[PBEsol] NaCl-type YS: Debye temperature from elastic wave velocities = 386.4 K; vs measured: Debye temperature 370 K (from elastic constants, calculated from measured sound velocities, sound velocity)
[r²SCAN] ZrIr3 [P63/mmc]: electronic density of states near the Fermi level (within about 0.2 eV) = 0.586 states/eV per atom
[r²SCAN] Hf2ZrC2N [P-3m1]: volume = 12 A^3/atom
[PBEsol] NaYS2 [R-3m], at 1 GPa: stiffness matrix element C33 = 73.86 GPa, stiffness matrix element C44 = 30.33 GPa, Poisson's ratio from the Hill-averaged bulk and shear moduli = 0.237, polycrystalline longitudinal sound velocity = 5.404 km s⁻¹, transverse elastic wave velocity in the polycrystal = 3.171 km s⁻¹, Debye temperature from elastic wave velocities = 375.6 K
[PBE] LaSnPb2 [P4/mmm]: volume = 30 A^3/atom
[r²SCAN] zircon-type LuVO4 [I41/amd]: electron effective mass = 1.17 m_0
[PET-OMAD-S (machine-learned potential)] ScTi3N4 [Pm-3m]: bulk modulus B_0 = 244 GPa
[PET-OMAD-S (machine-learned potential)] Na4IBr3 [Pm-3m]: bulk modulus B_0 = 20 GPa
[PBEsol] In2GaAsSb2 [I-4m2]: lowest zone-center optical phonon frequency (negative if imaginary) = 43.97 cm⁻¹
[LDA] Zn2STe [R3m], -1.5% uniaxial strain along [0001], other dimensions held: harmonic average of the effective mass of holes over crystal directions = 0.202 m_0, strain-induced change in total energy = 2.004 meV/atom, uniaxial stress σ (positive in tension) = -1.862 GPa
[PBEsol] BaMgS2 [P4/mmm]: G_Hill = 30.27 GPa, Young's modulus (Voigt–Reuss–Hill average) = 76.52 GPa, largest normal-mode wavenumber at the simulation cell's Brillouin-zone center = 287.6 cm⁻¹, Poisson's ratio from the Hill-averaged bulk and shear moduli = 0.264, polycrystalline longitudinal sound velocity = 5.119 km s⁻¹, transverse elastic wave velocity in the polycrystal = 2.898 km s⁻¹
[LDA] LiNi2Sn [Fm-3m]: formation energy = -0.3 eV per atom
[PBEsol] SrHgO2 [R-3m]: stiffness matrix element C33 = 193.7 GPa, stiffness matrix element C44 = 5.19 GPa, Poisson's ratio from the Hill-averaged bulk and shear moduli = 0.387
[r²SCAN] Heusler TiNi2Ga [Fm-3m]: volume = 12 A^3/atom; vs measured: volume 12.71 Å³/atom (diffraction)
[PBEsol] gamma''-NbNi3: stiffness matrix element C13 = 178.2 GPa, stiffness matrix element C33 = 339.9 GPa, stiffness matrix element C44 = 126.8 GPa, Poisson's ratio from the Hill-averaged bulk and shear moduli = 0.313, polycrystalline longitudinal sound velocity = 6.250 km s⁻¹, transverse elastic wave velocity in the polycrystal = 3.264 km s⁻¹
[PBEsol] delta-Ni2Al3: density = 4.884 g/cm3, mean nearest-neighbour distance = 2.419 Å, a = 3.998 Å, cell length c = 4.872 Å, mean distance d_avg of the 11 nearest atoms from the Ni site = 2.527 Å; vs measured: density 4.76 g/cm³ (hexagonal), a = 4.04 Å (δ, hP5)